Simulation summary

We ran HSE06 on Sn5GeSiC3 in Cm, #8 and found that its volume is 20.0 Å³/atom.
When Li2LaBiTe4 in P2/m is calculated with PBEsol, the volume is 29.4 Å³/atom.
When YV2Ge2 in I4/mmm is calculated with mBEEF, the volume is 17.2 Å³/atom.
We ran PET-OMat-S (machine-learned potential) on CuCrO2 in Cmcm, #63 (uniaxially strained by +3% along [100]) and found that its volume is 11.7 Å³/atom. Experiment gives unstrained CuCrO2 (R-3m) a volume of 10.91 Å³/atom (diffraction).
When WCdAl2 in I4/mmm, #139 is calculated with optB88-vdW, the volume is 16.7 Å³/atom.
When ordered CuIn0.5Ga0.5O2 in Pmma, #51 is calculated with r²SCAN+D3(BJ)-ATM, the volume is 12.2 Å³/atom.
When MgZn2F6 in P-31m, #162 (under 16 GPa) is calculated with r²SCAN+D4, the volume is 9.8 Å³/atom.
We ran HSE06 on ScCuOSe in P4/nmm, #129 and found that its volume is 14.9 Å³/atom.
When rhombohedral ZnIn2S4 (under biaxial strain of +1% in the (0001) plane) is calculated with PET-OMAD-S+D3(BJ) (machine-learned potential), the volume is 21.9 Å³/atom. When unstrained ZnIn2S4 (R3m) is measured, the volume is 22.65 Å³/atom (diffraction).
We ran LAK on VSi in P2_13, #198 and found that its volume is 13.3 Å³/atom.
When ordered Sc0.4In0.6N in Imm2, #44 is calculated with r²SCAN+rVV10, the volume is 15.0 Å³/atom.
We ran r²SCAN-L on AuNiO2 in P6_3/mmc, #194 and found that its volume is 11.6 Å³/atom.
We ran r2SCAN on CaMgPd2Al2 in P-3m1, #164 and found that its volume is 19.4 Å³/atom.
When YSc2InP in P4/mmm, #123 is calculated with LDA, the volume is 23.7 Å³/atom.
When V4Al3 in I4/mmm is calculated with PBEsol, the volume is 14.0 Å³/atom.
We ran PBEsol on Sr2GeSe3 in P-3m1 and found that its volume is 27.1 Å³/atom.
We ran LDA on ScZr2Zn in I-4m2, #119 and found that its volume is 19.0 Å³/atom.
We ran PET-OMat-S+D3(BJ) (machine-learned potential) on I3BrCl4 in Pm, #6 and found that its volume is 35.4 Å³/atom.
We ran r2SCAN on CuAlSi2O6 in R32, #155 and found that its volume is 8.2 Å³/atom.
When Ti2PdAg in Fm-3m, #225 is calculated with MACE-MPA-0 (machine-learned potential), the volume is 17.0 Å³/atom.
We ran PBEsol on Mg4LaGa3 in P4/mmm, #123 and found that its volume is 22.1 Å³/atom.
When K2LiScI3Br3 in Cm, #8 is calculated with PBEsol, the volume is 32.3 Å³/atom.
We ran PET-OMat-S+D3(BJ) (machine-learned potential) on PbHfO3 in R3m, #160 (under biaxial strain of -0.75% in the (0001) plane) and found that its volume is 14.2 Å³/atom. When unstrained PbHfO3 (Pbam) is measured, the volume is 13.97 Å³/atom (diffraction).
We ran HSE06 on Cs2SrMnBr6 in Fm-3m, #225 and found that its volume is 37.0 Å³/atom.